Simulation summary

With HSE06, we obtain for Na2SiMoO6 (R-3) a computed smallest direct gap of 2.774 eV.
With PBEsol, we obtain for TaNb2VO10 (Pm) a computed smallest direct gap of 1.811 eV.
With HSE06@PBE, we obtain for a sheet of Hf2ZrS3Se3 (+0.5% uniaxial strain along a shortest lattice vector) a computed smallest direct gap of 1.739 eV.
Calculations on ordered Ge2.5Si0.5N4 (Pm) (-1% biaxial strain in the (100) plane) with PBEsol yield a computed smallest direct gap of 2.544 eV.
Calculations on Ba2PbSnO6 (C2/m) with PBE yield a computed smallest direct gap of 0.368 eV.
With PBE0@PBE, we obtain for Si2CN4 (Aea2) (+3.6% biaxial strain in the (001) plane, other dimensions held) a computed smallest direct gap of 6.323 eV.
Calculations on Ga2AlAs3 (Imm2) with HSE06 yield a computed smallest direct gap of 1.855 eV.
In experiments on Cd0.25Zn0.75O (alloy, P63mc), the band gap is 2.46 eV (film, near-band-edge luminescence). With PBEsol, we obtain for ordered Cd0.25Zn0.75O (Pm) (+2% uniaxial strain along [010], other dimensions held) a computed smallest direct gap of 0.249 eV.
With HSE06@PBE, we obtain for a sheet of GeSb2Te4 a computed smallest direct gap of 0.902 eV.
Calculations on ordered MgSn0.5Si0.5O3 (R3) (+0.75% biaxial strain in the (10-10) plane) with vdW-DF-C09 yield a computed smallest direct gap of 3.307 eV.
With PBE, we obtain for YScGaN3 (Imm2) a computed smallest direct gap of 1.629 eV.
Calculations on ScIn2GaO6 (R3) (-1.2% biaxial strain in the (0001) plane) with AM05 yield a computed smallest direct gap of 2.360 eV.
With PBEsol, we obtain for ZnCdSeTe (P3m1) (+1% biaxial strain in the (11-20) plane) (remark: doubtful: the gap is so narrow that the bands may be crossed or inverted) a computed smallest direct gap of 0.029 eV.
Calculations on ordered SrHf0.5Zr0.5O3 (P2_1/c) (+2.4% biaxial strain in the (001) plane) with LDA yield a computed smallest direct gap of 3.469 eV.
With PBE0, we obtain for SiGe (I-4m2) a computed smallest direct gap of 1.828 eV.
With GLLB-SC, we obtain for a sheet of CdBr2 a computed smallest direct gap of 5.609 eV.